First-principles data

MnFe3 [Pmm2], (010) in-plane biaxial strain of -0.8% by MEAM (force field) => atomic volume 11.8 Å³/atom
pyrochlore Ho2Mn2O7 by PBE+U => atomic volume 11.3 Å³/atom
ordered K0.5Rb0.5Au [Fm-3m], (001) in-plane biaxial strain of -1.6% by PBEsol+D3 => atomic volume 27.9 Å³/atom
Ba3ZnP2O [P4/mmm] by SevenNet-l3i5 (machine-learned potential) => atomic volume 31.2 Å³/atom
In6N5P [P3m1], (0001) in-plane biaxial strain of -0.8% by PET-OMAD-S (machine-learned potential) => atomic volume 16.7 Å³/atom
TiGeSiO6 [P2], -1% biaxial strain in the (001) plane by MACE-MPA-0 (machine-learned potential) => atomic volume 16.8 Å³/atom
Mg7PbSe6Te2 [Amm2], +1.2% uniaxial strain along [001] by PET-MAD-S 1.6 (machine-learned potential) => atomic volume 29.6 Å³/atom
ordered Sc0.75Al0.25N [Pmmm], (100) in-plane biaxial strain of +0.75% by PBEsol => atomic volume 10.6 Å³/atom
ScAlO3 [Cm] by r2SCAN => atomic volume 10.8 Å³/atom; vs experiment: ScAlO3 (Pnma): volume = 9.30 Å³/atom (diffraction)
LiBiTi2O6 [R3], (0001) in-plane biaxial strain of -2% by SevenNet-0 (machine-learned potential) => atomic volume 11.5 Å³/atom
VMoN2 [P63/mmc], (0001) in-plane biaxial strain of -0.8% by PBE => atomic volume 9.2 Å³/atom
ordered Mg0.5Zn0.5O [P3m1] by PET-MAD-S 1.6 (machine-learned potential) => atomic volume 11.8 Å³/atom
TiTaCN [P4/mmm] by LAK => atomic volume 10.6 Å³/atom
CsBiMo2O8 [P-3m1] by SCAN => atomic volume 21.8 Å³/atom
rhombohedral BaBiO3 by MACE-MPA-0 (machine-learned potential) => atomic volume 17.2 Å³/atom; vs experiment: volume = 16.58 Å³/atom (diffraction)
YScInN3 [P3m1] by PBE => atomic volume 13.1 Å³/atom
LiNiAsO4 [I-4] by PBE => atomic volume 13.2 Å³/atom
BiSbTe3 [Immm] by PBE => atomic volume 33.2 Å³/atom
anatase TiO2 [I41/amd], (100) in-plane biaxial strain of +0.8% by GFN1-xTB (tight binding) => atomic volume 10.2 Å³/atom; vs experiment: unstrained TiO2 (I41/amd): volume = 11.36 Å³/atom (diffraction)
TaVO5 [Pm] by PBE => atomic volume 13.0 Å³/atom; vs experiment: TaVO5 (Pnma): volume = 16.19 Å³/atom (diffraction)
RbNbSe3 [Amm2] by PBEsol => atomic volume 27.1 Å³/atom
ordered Ge0.8Si0.2 [C2/m], (100) in-plane biaxial strain of -1.6% by PBE => atomic volume 22.6 Å³/atom
LiCaAlAs2 [Pmmm] by PET-OMat-S (machine-learned potential) => atomic volume 26.9 Å³/atom
hexagonal InGaO3 [P63/mmc], pressurized to 1.5 GPa by PET-OMat-S (machine-learned potential) => atomic volume 11.9 Å³/atom; vs experiment: InGaO3 (P63/mmc) at ambient pressure: volume = 11.42 Å³/atom (diffraction)